Simulation summary

trirutile WV2O6
functional: HSE06 hybrid DFT
HSE06 bulk modulus: 231 GPa
shear modulus calculated with the HSE06 hybrid functional: 109 GPa
modulus of elasticity (HSE06): 282 GPa

NiP4O11 (P21/c)
functional: HSE06 hybrid DFT
HSE06 bulk modulus: 34 GPa
shear modulus calculated with the HSE06 hybrid functional: 31 GPa
modulus of elasticity (HSE06): 71 GPa

ordered CdTe0.2S0.8 (I-4m2)
functional: HSE06+D3
HSE06 bulk modulus: 61 GPa
shear modulus calculated with the HSE06 hybrid functional: 16 GPa
modulus of elasticity (HSE06): 44 GPa
average elastic wave velocity vm: 1.977 km/s
G_min: 8.6 GPa

YP5 (yttrium phosphide) (P21/m)
functional: HSE06 hybrid DFT
HSE06 bulk modulus: 71 GPa
shear modulus calculated with the HSE06 hybrid functional: 47 GPa
modulus of elasticity (HSE06): 116 GPa

Cd2TeSe (P-4m2)
functional: HSE06 hybrid DFT
HSE06 bulk modulus: 45 GPa
shear modulus calculated with the HSE06 hybrid functional: 15 GPa
modulus of elasticity (HSE06): 42 GPa
average elastic wave velocity vm: 1.87 km/s
G_min: 9.3 GPa

Magnéli phase V4O7
functional: HSE06 hybrid DFT
HSE06 bulk modulus: 223 GPa
shear modulus calculated with the HSE06 hybrid functional: 99 GPa
modulus of elasticity (HSE06): 259 GPa

MoZnAl2 intermetallic (I4/mmm)
functional: HSE06 hybrid DFT
HSE06 bulk modulus: 152 GPa
shear modulus calculated with the HSE06 hybrid functional: 115 GPa
modulus of elasticity (HSE06): 276 GPa

beta-Ga2Se3
functional: HSE06 hybrid DFT
HSE06 bulk modulus: 32 GPa
shear modulus calculated with the HSE06 hybrid functional: 22 GPa
modulus of elasticity (HSE06): 53 GPa
experiment: bulk modulus 51 GPa (powder, high-pressure X-ray diffraction); Ga2Se3 (F-43m): Young's modulus 60.5 GPa (Berkovich nanoindentation)

Li5NiO4 (lithium nickel oxide) (Aea2)
functional: HSE06 hybrid DFT
HSE06 bulk modulus: 87 GPa
shear modulus calculated with the HSE06 hybrid functional: 54 GPa
modulus of elasticity (HSE06): 134 GPa

Sc4V2O9 (P-3c1)
functional: HSE06 hybrid DFT
HSE06 bulk modulus: 200.9 GPa
shear modulus calculated with the HSE06 hybrid functional: 75 GPa
modulus of elasticity (HSE06): 201 GPa

MoCrLaCaO6 (Pc)
functional: HSE06 hybrid DFT
HSE06 bulk modulus: 189.6 GPa
shear modulus calculated with the HSE06 hybrid functional: 84 GPa
modulus of elasticity (HSE06): 220 GPa

La3Nb2N6 (lanthanum niobium nitride) (I4/mmm)
functional: HSE06 hybrid DFT
HSE06 bulk modulus: 168 GPa
shear modulus calculated with the HSE06 hybrid functional: 84 GPa
modulus of elasticity (HSE06): 215 GPa

Fe2WO6 (iron tungsten oxide) (Pbcn)
functional: HSE06 hybrid DFT
HSE06 bulk modulus: 208 GPa
shear modulus calculated with the HSE06 hybrid functional: 77.3 GPa
modulus of elasticity (HSE06): 206 GPa

Sr2EuBiO6 (strontium europium bismuth oxide) (P21/c)
functional: HSE06 hybrid DFT
HSE06 bulk modulus: 127.5 GPa
shear modulus calculated with the HSE06 hybrid functional: 64 GPa
modulus of elasticity (HSE06): 164 GPa

ordered ZnSe0.8S0.2 (R3m)
functional: HSE06 hybrid DFT
HSE06 bulk modulus: 64 GPa
shear modulus calculated with the HSE06 hybrid functional: 30 GPa
modulus of elasticity (HSE06): 78 GPa

zinc-blende HgSe (F-43m)
functional: HSE06 hybrid DFT
HSE06 bulk modulus: 51 GPa
shear modulus calculated with the HSE06 hybrid functional: 16 GPa
modulus of elasticity (HSE06): 44 GPa
experiment: bulk modulus 48.3 GPa, shear modulus 14.8 GPa (isotropic average of measured elastic constants)